{"compound": "tetragonal calcium titanate", "experimental value": "volume = 11.76 Å³/atom (298 K, diffraction)", "method": "rigid-ion Morse (force field)", "volume [Å³ per atom]": 11.3}